First-principles data

At the PET-OMAD-S (machine-learned potential) level, Sn2Ge5S7 (R-3m, No. 166) shows a cell volume per atom of 20.2 A^3/atom.
According to MACE-MPA-0 (machine-learned potential), GaAgZn2Se4 (Amm2, No. 38) has a cell volume per atom of 25.4 A^3/atom.
At the BEEF-vdW level, Ti4TaC5 (I4/m) shows a cell volume per atom of 10.4 A^3/atom.
According to SevenNet-0 (machine-learned potential), TiNi3Ge2 (P63/mmc) (-2.4% uniaxial strain along [0001]) has a cell volume per atom of 12.8 A^3/atom.
According to r2SCAN, Al2WTi3 (P4/mmm, No. 123) has a cell volume per atom of 16.1 A^3/atom.
At the PBEsol level, NiRuVSi3 (R3m, No. 160) shows a cell volume per atom of 14.1 A^3/atom.
According to r²SCAN+D4, C4H21NO6 (P21/m) (at 1 GPa) has a cell volume per atom of 7.2 A^3/atom. Experimentally, C4H21NO6 (P21/m) at ambient pressure has a volume of 8.44 Å³/atom (190 K, diffraction).
At the r2SCAN level, NaIn2I3 (Immm) shows a cell volume per atom of 39.8 A^3/atom.
At the r2SCAN level, In2MgSe4 (P-42m, No. 111) shows a cell volume per atom of 28.7 A^3/atom.
According to SevenNet-l3i5 (machine-learned potential), ordered In0.6Ga0.4Sb (C2, No. 5) has a cell volume per atom of 33.7 A^3/atom.
According to optPBE-vdW, GaCr2C MAX phase has a cell volume per atom of 11.2 A^3/atom.
At the r2SCAN level, Ga6NiEu (P4/mmm, No. 123) shows a cell volume per atom of 17.8 A^3/atom.